Simulation summary

According to PET-MAD, harmonic (on a structure that the potential relaxed and DFT didn't), LaNi$_{5}$H$_{4}$ (space group #156) (element: H) has a lowest Γ-point optical phonon frequency from a machine-learned potential (negative if imaginary) of 60 cm⁻¹, an ω$_{max}$(Γ) (MLIP, no LO-TO splitting) of 1486 cm⁻¹, a lowest vibrational wavenumber among modes that double the unit cell (machine-learned force field, negative when imaginary) of 16 cm⁻¹, a most negative phonon frequency (MLIP, 0 if no imaginary modes) of 0 cm⁻¹, an upper limit of the phonon spectrum predicted by an ML potential of 1488 cm⁻¹ and a MLIP-predicted mean phonon wavenumber of 553 cm⁻¹. At the r²SCAN level, HgMnS2 (space group P-4m2) shows a net magnetic moment μ of 0.0 μB/atom. According to HSE, Rb2Cd(SeO3)2 (space group R-3m) (remark: without LO-TO splitting) has a highest phonon wavenumber at q = 0 (without LO–TO splitting) of 840 cm⁻¹. At the HSE level, LiNbO$_{3}$ (space group #62) shows a computed bandgap of 4.0 eV. In experiments on LiNbO3 (R3c), the optical gap is 3.83 eV (optical absorption). At the r²SCAN level, Li$_{3}$TlF$_{6}$ (space group #146) shows a low-frequency dielectric constant of 9. According to r2SCAN+rVV10, KGaSe$_{2}$ (space group #15) has a low-frequency dielectric constant of 8. According to r²SCAN, YIr$_{2}$ (space group #194) has an energy relative to competing phases of -151 meV per atom and a DOS at the Fermi level of 0.23 per eV per atom. According to phonons alone in PBEsol, at 300 K, Li$_{2}$MgSn (space group #225) has an electronic mean free path ℓ at T = 300 K of 11.9 nm. According to r2SCAN+rVV10, InCl$_{3}$ (space group #12) has a highest Γ-point phonon frequency without LO–TO splitting of 289 cm⁻¹, a position of the strongest Raman peak between 120 and 400 cm⁻¹ of 273 cm⁻¹, a Raman scattering efficiency of the strongest peak in the 120–400 cm⁻¹ range of 377.2 10⁻⁹ per cm and steradian, a combined scattering efficiency of all Raman peaks from 120 to 400 cm⁻¹ (longitudinal optical phonons omitted) of 478.5 10⁻⁹ per cm and steradian and a Raman peak area ratio A(strongest, 120–400 cm⁻¹)/A(total above 50 cm⁻¹) for non-LO modes of 73 %. At the PET-OMAD, anharmonic (SCPH), on a structure that the potential relaxed and DFT didn't level, K$_{2}$Pt (space group #62) (temperature: 600) shows a MLIP-based SCPH lowest static phonon frequency of the superlattice at 600 K of 15 cm⁻¹, a static-limit frequency of the lowest-lying mode that doubles the unit cell, from SCPH at 600 K with a machine-learned force field of 18 cm⁻¹, a static-limit frequency of the softest q = 0 optical phonon at 600 K from SCPH with a machine-learned force field of 26 cm⁻¹, a degree of anharmonicity σ at 600 K from SCPH with a machine-learning potential of 0.49, an equilibrium volume at 600 K (SCPH, MLIP) of 33.06 Å^3/atom and a SCPH phonon free energy at 600 K using a machine learning interatomic potential of -268.6 meV per atom. At the HSE level, ZnSnP2 (space group Pmc21) shows a computed minimum direct band gap of 1.41 eV, a ρ of 4.49 g/cm^3 and an energy relative to competing phases of 9 meV per atom. As measured, ZnSnP2 (I-42d) has a band gap of 1.66 eV. As measured, ZnSnP2 (chalcopyrite, I-42d) has a density of 4.527 g/cm³ (X-ray). At the r2SCAN, for the best-conducting or the mean polarisation level, NaAuSn (space group #62) shows an E$_{pl}$ of the lowest plasmon mode (best-conducting or average polarization) of 10.83 eV. At the r²SCAN level, Cs$_{3}$VSe$_{4}$ (space group #217) shows a maximum n-type power factor along the best axis at 600 K (τ = 10 fs) of 17.8 μW/(cm K²), a peak thermoelectric power factor (PF) for holes along the most favourable axis at 600 K with a constant relaxation time of 10 fs of 13.2 μW/(cm K²), a m*$_{cond}$ (n-type, n = 10²¹ cm⁻³, T = 600 K) of 2.27 m_0, a conductivity effective mass m*$_{c}$ at 600 K for a hole concentration of 10²¹ cm⁻³ of 4.51 m_0, a complexity factor N$_{v}$*K* for n-type doping of 10²¹ carriers/cm³ at 600 K of 0.8 and a N$_{v}$*K* (p = 10²¹ cm⁻³, T = 600 K) of 0.5. At the r²SCAN level, LaPd2Al2 (space group P4/nmm) shows a highest Γ-point phonon frequency without LO–TO splitting of 295 cm⁻¹, a frequency of the lowest-lying optical mode of 61 cm⁻¹ and a La vibrational wavenumber (in phase with its own images) of 95 cm⁻¹. At the r2SCAN, from the Fermi surface level, Ti$_{3}$B$_{4}$ (space group #71) shows a directionally averaged Drude plasma energy of 4.04 eV. According to HSE, Li$_{3}$Cd$_{2}$InS$_{4}$ (space group #164) has a net magnetic moment μ of 0.0 μB/atom. According to r²SCAN, BaGeP2Se6 (space group P21) has a high-frequency dielectric constant of 6.71. At the r²SCAN level, AgNO$_{3}$·H$_{2}$O (space group #5) shows a volume per atom of 11 Å^3/atom. According to r2SCAN+rVV10, ordered In$_{0.25}$Ga$_{0.75}$Te$_{0.25}$Se$_{0.75}$ (space group #160) has a ΔH$_{f}$ of -0.6 eV/atom. At the GGA-PBEsol level, LiCo$_{2}$Si (space group #225) shows a volume per atom of 10 Å^3/atom. At the r²SCAN level, LiBe$_{3}$AlS$_{5}$ (space group #1) shows an energy relative to competing phases of 44 meV per atom. According to r²SCAN, LuMo$_{2}$Ga$_{4}$ (space group #139) has a ΔH$_{f}$ of -0.4 eV/atom. At the Boltzmann equation in PET-MAD, on a structure that the potential relaxed and DFT didn't level, Sr$_{2}$BiPO$_{6}$ (space group #36) (temperature: 300) shows a fractional contribution of the wave-like channel to κ$_{ph}$ at T = 300 K from the BTE using a machine-learning potential (MLP) of 18 %, a Γ$_{4ph}$/Γ$_{total}$ of heat-carrying modes (300 K, BTE, ML potential) of 17 % and a mean free path above which phonons carry half of the heat at 300 K (Boltzmann transport, machine-learned potential) of 5.8 nm. According to r2SCAN+rVV10, La3Po4 (space group I-43d) has a ρ of 8.59 g/cm^3, an energy relative to competing phases of 0 meV per atom, an E$_{coh}$ of 4.75 eV/atom and a DOS at the Fermi level of 1.03 per eV per atom.